K₂NaTiOF₅ [#107] was studied in SevenNet-l3i5 (machine-learned potential), where its volume equals 15.3 Å3/atom.
Within DFT-PBEsol, CuV₃O₈ [#12] (+1% biaxial strain parallel to (010)) (remark: doubtful) is found to have a volume of 12.7 Å3/atom.
MgHgGe₂P₄ [#82] was studied in DFT-r2SCAN, where its volume equals 22.1 Å3/atom.
Within DFT-HSE06, W₂CoNi₂Si₄ [#156] is found to have a volume of 13.8 Å3/atom.
Within r2SCAN+D3(BJ), HfTiTe4 [P2/m] is found to have a volume of 28.8 Å3/atom.
Cu₃In₂Sn₃ [#166] was studied in DFT-r2SCAN, where its volume equals 20.8 Å3/atom.
In₅AlP₄Sb₂ [#156] was studied in DFT (LDA), where its volume equals 27.0 Å3/atom.
W₂MoVTe₈ [#156] (-0.75% biaxial strain parallel to (0001)) was studied in r2SCAN+rVV10, where its volume equals 25.6 Å3/atom.
Li2PbSnS2Se2 [P-42m] (P2 order with 67% unlike pairs) was studied in DFT-HSE06, where its volume equals 23.9 Å3/atom.
Cu₂CdSiTe₄ [#42] was studied in DFT-PBEsol, where its volume equals 27.4 Å3/atom.
Within DFT-r2SCAN, Pb2STe [R3m] (-0.5% biaxial strain in the (0001) plane) is found to have a volume of 30.4 Å3/atom.
MgCd₄S₃Te₂ [#160] (under uniaxial strain of -1.5% in the [0001] direction) was studied in MACE-MPA-0+D3(BJ) (machine-learned potential), where its volume equals 28.6 Å3/atom.
Within PET-OMAD-S (machine-learned potential), HfCrN [#129] (under uniaxial strain of +1% in the [001] direction) is found to have a volume of 11.7 Å3/atom.
Within DFT-r2SCAN, FeSbTe [P21/c] is found to have a volume of 20.3 Å3/atom.
Ca₂In [#189] was studied in BEEF-vdW, where its volume equals 34.2 Å3/atom. In experiments on Ca2In (Pnma), the volume is 32.53 Å³/atom (diffraction).
zinc-blende SnTe was studied in DFT-r2SCAN, where its volume equals 46.1 Å3/atom. Experiment gives SnTe (Fm-3m) a volume of 31.11 Å³/atom (diffraction).
Within DFT-r2SCAN, Sr2Au4AgSn3 [P-4m2] (+2% biaxial strain in the (001) plane) is found to have a volume of 25.0 Å3/atom.
Within rev-vdW-DF2, LuSe₅ [#63] is found to have a volume of 26.6 Å3/atom.
Within r2SCAN+rVV10, Ti₅Fe₄Ir [#123] (remark: doubtful) is found to have a volume of 13.5 Å3/atom.
Within SevenNet-0 (machine-learned potential), Ti₃PbO [#63] (remark: doubtful: it relaxed to a cell whose proportions differ from the given one's by over 8%) is found to have a volume of 15.5 Å3/atom.
Within DFT-PBEsol, Co₂PdGeSi₂ [#123] (under 12 GPa) is found to have a volume of 11.5 Å3/atom.
Within HSE06+D3, TeP2O6F2 [P-3] (+2% biaxial strain in the (0001) plane) is found to have a volume of 14.7 Å3/atom.
Fe₅CoNi [#160] (+1.5% biaxial strain parallel to (101̄0)) was studied in MEAM (force field), where its volume equals 11.7 Å3/atom.
AgH₂OCl [#51] was studied in DFT-r2SCAN, where its volume equals 13.8 Å3/atom.
Ga₃Al₂P₄Sb [#44] (+4.5% biaxial strain parallel to (001)) was studied in DFT-HSE06, where its volume equals 23.0 Å3/atom.
Within DFT-PBEsol, SrCaNI [#186] is found to have a volume of 24.1 Å3/atom.
Pb₄GeS₅ [#79] was studied in r2SCAN+rVV10, where its volume equals 25.1 Å3/atom.
Within HSE12s, TiPdGe [P-62m] (+1.6% uniaxial strain along [0001]) is found to have a volume of 15.4 Å3/atom. Experimentally, unstrained TiPdGe (P-62m) has a volume of 15.52 Å³/atom (293 K, diffraction).
Within DFT-PBEsol, NaCaTlSi [#216] is found to have a volume of 24.0 Å3/atom.
Within DFT-PBEsol, pseudowollastonite-type SrSiO₃ is found to have a volume of 14.8 Å3/atom. Measurements on it find a volume of 14.92 Å³/atom (293 K, diffraction).
Within DFT-PBEsol, FrRbMnF₅ [#47] is found to have a volume of 20.4 Å3/atom.
Within r2SCAN+rVV10, Na₂OsCl₆ [#148] (remark: doubtful) is found to have a volume of 23.4 Å3/atom.